| formula | space group | case | functional | remark | result | experiment |
|---|---|---|---|---|---|---|
| Li₂ZnSiTe₄ | I4̄ | - | r²SCAN+rVV10 | - | density-of-states mass of the electrons 0.77 mₑ; density-of-states mass of the holes 0.60 mₑ; electrons' least distance to the next band, among the states near their edge 0.83 eV; electron mass in the lightest direction 0.62 mₑ; electron mass in the heaviest direction 0.87 mₑ; distance from the electrons' edge to the other spin's 0.00 eV | - |
| GdPb₃ | Pm3̄m | - | r²SCAN | - | density 11.23 g/cm³; energy above competing phases 5 meV/atom; cohesive energy 3.50 eV/atom | - |
| corundum-type Mg₄Ta₂O₉ | - | temperature: 300, mass of: Ta, mass: 92.9 | Boltzmann equation in r²SCAN, with Ta's mass set to 92.9 | - | share of the lattice thermal conductivity that is tunnelling between modes at 300 K by the Boltzmann equation in r2SCAN, with one element's mass changed 7.09 %; share of the heat-carrying phonons' scattering that is by four-phonon collisions at 300 K by the Boltzmann equation in r2SCAN, with one element's mass changed 3.8 %; free path beyond which half of the heat is carried at 300 K by the Boltzmann equation in r2SCAN, with one element's mass changed 50.3 nm; lattice thermal conductivity along a at 300 K by the Boltzmann equation in r2SCAN, with one element's mass changed 8.48 W/(m K); lattice thermal conductivity along b at 300 K by the Boltzmann equation in r2SCAN, with one element's mass changed 8.48 W/(m K); lattice thermal conductivity along c at 300 K by the Boltzmann equation in r2SCAN, with one element's mass changed 9.22 W/(m K) | - |
| Y₃Ti₂N₄ | C2/m | - | r²SCAN | - | net magnetic moment 0.0 μB/atom | - |
| Pt₃ZnB | R3̄m | - | r²SCAN | - | plasma energy in r2SCAN 3.59 eV; resistivity at 300 K of a square wire 8 nm wide in r2SCAN 38.6 μΩ cm; phonon-limited resistivity at 77 K by Ziman's formula in r2SCAN 7.70 μΩ cm; Drude lifetime of the electrons at 300 K 10.8 fs; rise of the phonon-limited resistivity with temperature at 300 K in r2SCAN 0.352 % per K; ratio of the highest to the lowest resistivity by direction in r2SCAN 2.65 | - |
| Sr6Nb2O11 | P1 | (-115) surface | r²SCAN | - | surface energy 1.0 J/m2 | - |
| Hf₂CBi | P6₃/mmc | - | r²SCAN | - | volume 18 Å³/atom | - |
| brannerite-type MgV₂O₆ | - | - | r²SCAN+U | - | bulk modulus 60 GPa | - |
| Ac5GeTe4 | I4/m | wavelength: 555, thickness: 200 | GGA-PBEsol | - | least plasma energy over polarisations 3.79 eV; ratio of the second-greatest to the greatest of the three principal plasma energies 0.90; reflectance at 555 nm 26 %; plasmonic quality −ε1/ε2 at 555 nm 0.00; lightness L* 57.8; redness a* -1 | - |
| Zr3Sn4Sb2 | C222 | - | r²SCAN | - | net magnetic moment 0.0 μB/atom | - |
| Rh₄SnSb₁₂ | Im3̄ | - | r²SCAN | - | root-mean-square Fermi velocity 4.99 10⁵ m/s; plasma frequency along a 2.86 eV; plasma frequency along b 2.86 eV; plasma frequency along c 2.86 eV | - |
| Sc₅Sn₃ | P6₃/mcm | - | r²SCAN | - | bulk modulus 77 GPa | - |
| AgZnGaTe3 | Cm | - | perturbation theory (r²SCAN) | - | electronic permittivity, as AMSET was given it 9.6 | - |
| chalcopyrite CaGeN₂ | - | - | r²SCANh | - | calculated band gap 4.1 eV | - |
| TiRuO4 | Cmmm | - | r²SCAN | only rough, in a semimetal | ratio of the second-greatest to the greatest of the three principal plasma energies 0.92 | - |
| LiCr(CO₃)₂ | R3̄ | - | r²SCAN+U | - | formation energy -1.9 eV/atom | - |
| Ag₂BeSnS₄(213) slab | I4̄2m | - | r²SCAN+rVV10 | may be polar | surface energy 0.7 J/m2 | - |
| In₅SnAs₃Te(010) slab | P1 | - | r²SCAN+rVV10 | - | surface energy 0.7 J/m2 | - |
| Rb₂TeS₄ | C2/m | - | r²SCANh | - | calculated band gap 2.4 eV | - |
| Mg₇NiO₈ | P4/mmm | - | r²SCAN+U, quasi-harmonic to first order | - | mean linear thermal expansion at 300 K by r2SCAN+U 10.5 10⁻⁶/K; mean linear thermal expansion from 300 to 1000 K by r2SCAN+U 12.7 10⁻⁶/K; mean Grüneisen parameter at 300 K by r2SCAN+U 1.567; thermal pressure coefficient at 300 K by r2SCAN+U 5.20 MPa/K | - |
| Pm2Mg3Hg3 | R3m | - | r²SCAN | - | formation energy -0.5 eV/atom | - |
| Sr₅Ta₄O₁₅ | P3̄c1 | - | r²SCAN | - | calculated least direct gap 3.97 eV | Sr5Ta4O15 (hexagonal, P-3m1): band gap 4.75 eV (powder) |
| CdInSbTe | R3m | - | an optimally tuned hybrid (PBE-based) | - | tuned share of exact exchange at short range 25.3 %; spread of the Wannier function that it's tuned on 4.64 Å² | - |
| CIPS (CuInP₂S₆) | Cc | - | r²SCAN+rVV10 | - | density 3.41 g/cm³; energy above competing phases 1 meV/atom; cohesive energy 3.69 eV/atom | - |
| Li₄Ni₃Ti₅O₁₆(001) slab | P2/m | - | r²SCAN+U | - | surface energy 1.0 J/m2 | - |
| LiNiSn2 | R3m | - | r²SCAN | - | spin polarisation of the current, negative for the minority spin 0.00 %; lowest plasma frequency of any direction 5.48 eV; highest plasma frequency of any direction 5.99 eV; resistivity times mean free path 14.2 10⁻¹⁶ Ω m²; resistivity times mean free path, along the best axis 13.5 10⁻¹⁶ Ω m²; resistivity times mean free path, along the worst axis 15.9 10⁻¹⁶ Ω m² | - |
| Sr₂InTaO₆ | P2₁/c | - | HSE | - | calculated least direct gap 6.01 eV; calculated band gap with spin-orbit coupling 5.84 eV | band gap 3.84 eV (powder, diffuse reflectance) |
| HgAuTeF | P2₁/m | - | r²SCAN | - | density 8.93 g/cm³; energy above competing phases 136 meV/atom; cohesive energy 2.40 eV/atom | - |
| Ag₂ZnGeSeS₃ | Cm | - | r²SCAN | - | formation energy -0.4 eV/atom | - |
| SbO(AsO₄) | P2₁2₁2₁ | - | HSE | - | lattice thermal conductivity in its best direction at 300 K by the Boltzmann equation in HSE06 7.14 W/(m K) | - |
| ordered Mg₀.₁₂₅Cd₀.₈₇₅O | Fm3̄m | - | HSE | - | net magnetic moment 0.0 μB/atom | - |
| Ni₉O₁₀ | P1̄ | - | Meep, on r²SCAN with the gap of HSE06 | - | wire-grid extinction ratio at 365 nm 9.9 dB; wire-grid transmittance at 365 nm 81 % | - |